Calculated properties

1. HfMoFe [Imma]: DFT-PBEsol formation energy -0.20 eV/atom
2. Hf5AlRh4 [P4/mmm, #123]: DFT (r2SCAN) volume 17.4 Å³/atom
3. U2RhC2 [I4/mmm]: PBEsol+SOC (remark: doubtful) density of states within about 0.2 eV of the Fermi level 2.089 states/eV per atom, largest spin moment on one atom 0.438 μB, largest orbital moment on one atom, in size 0.401 μB
4. beta-cristobalite SiO2 [Fd-3m, #227]: hybrid DFT (HSE06) calculated smallest direct gap 7.198 eV [observed: SiO2 (P42/mnm): optical gap = 8.75 eV (single crystal, 290 K, optical absorption threshold)]
5. Ni3In2Se2 [R-3m, #166]: DFT (r2SCAN) reflectance at 589 nm 44.18 %, refractive index at 589 nm 3.047, extinction coefficient at 589 nm 2.336, refractive index at 193 nm 1.498, extinction coefficient at 193 nm 2.445
6. Sc3SbSTe5 [R3m, #160]: HSE06+D3(BJ) calculated smallest direct gap 1.200 eV
7. CdZrF6 [P-31c, #163], under biaxial strain of -1.5% in the (0001) plane: hybrid DFT (HSE06) volume 16.9 Å³/atom
8. CrRhPd6 [P4/mmm, #123]: DFT-PBEsol (remark: not the ground state; doubtful) magnetic moment 0.17 μB/atom